ordered Na0.5K0.5CdAs [P4mm]; r²SCAN; volume 25.8 Å³/atom
TiSnSe4 [C2/m], +1.2% biaxial strain parallel to (100); rVV10; volume 25.2 Å³/atom
B2AsN [P-4m2], +1.5% biaxial strain parallel to (001); r2SCAN+D3(BJ)-ATM; volume 9.7 Å³/atom
ZrTi5O6 [P-62m]; r²SCAN; volume 10.6 Å³/atom
MgCd2Sn2Se5 [R3m]; HISS; volume 24.1 Å³/atom
Mo2N [R-3m]; r²SCAN; volume 12.0 Å³/atom; vs lab value: Mo2N (I41/amd): volume 11.76 Å³/atom (diffraction)
Cr3Ge [Pm-3m]; r²SCAN; volume 12.0 Å³/atom
CaNi3ZnAl [P2/m], uniaxial strain ∥ [100]: -1%; HISS; volume 14.8 Å³/atom
ScZnPO [R-3m]; PBEsol; volume 14.3 Å³/atom
CdZn2SSe2 [Imm2]; HSE06; volume 23.8 Å³/atom
LaScNi2Sn2 [P-3m1]; r²SCAN; volume 20.9 Å³/atom
Ta5Au [C2/m]; r2SCAN+rVV10; volume 17.7 Å³/atom
ordered CaHg0.5Zn0.5S2 [R3m]; vdW-DF2; volume 28.9 Å³/atom
Ta3Nb4 [I4/mmm], -0.75% biaxial strain parallel to (110); HSE06; volume 17.8 Å³/atom
CdAl2O4 [Pnma]; r2SCAN+D3(BJ); volume 9.3 Å³/atom
TiRu2Ge [Fm-3m]; PBEsol; volume 13.6 Å³/atom
Ba2Al7Sn [P-4m2]; PET-OMat-S (machine-learned potential); volume 24.8 Å³/atom
RbAgF2 [R-3m]; PBEsol; volume 24.7 Å³/atom
In2Ga2AlSb5 [Imm2]; r²SCAN; volume 31.4 Å³/atom
Ta3AlC2 [P63/mmc], 8 GPa; PET-MAD-S 1.6 (machine-learned potential); volume 12.6 Å³/atom; vs lab value: Ta3AlC2 (P63/mmc) at ambient pressure: volume 13.18 Å³/atom (293 K, diffraction)
Cu3TaSe2Te2 [Cmm2]; PET-MAD-S 1.6 (machine-learned potential); volume 24.7 Å³/atom
CaPbSe2 [P4/mmm]; PBEsol; volume 27.1 Å³/atom
ordered Zr0.5Ti0.5CoSi [Imma]; SevenNet-0 (machine-learned potential); volume 14.3 Å³/atom
Pd4AgAu3 [R-3m]; SevenNet-l3i5 (machine-learned potential); volume 16.7 Å³/atom
YScAg4 [C2/m], +0.5% biaxial strain parallel to (010); PBEsol; volume 19.3 Å³/atom
MgCu4P2 [P42/mnm], -1.6% biaxial strain in the (001) plane; HSE06; volume 13.7 Å³/atom
Cd2GeSiAs4 [I-4], at 1.5 GPa; PBEsol; volume 23.8 Å³/atom
GaClBrI [P21/m]; HSE06+D3; volume 40.3 Å³/atom
alpha-W, uniaxial strain ∥ [110]: +1.5%; spline MEAM (force field); volume 16.3 Å³/atom; vs lab value: unstrained W (Im-3m): volume 15.85 Å³/atom (diffraction)
SrCaAuBi [F-43m]; MACE-MPA-0 (machine-learned potential); volume 29.9 Å³/atom
Ti6HfAl [P-6m2], +1% biaxial strain parallel to (0001); PBEsol; volume 17.4 Å³/atom
YSc2AlN4 [R-3m], -0.8% biaxial strain parallel to (10-10); PBEsol; volume 11.1 Å³/atom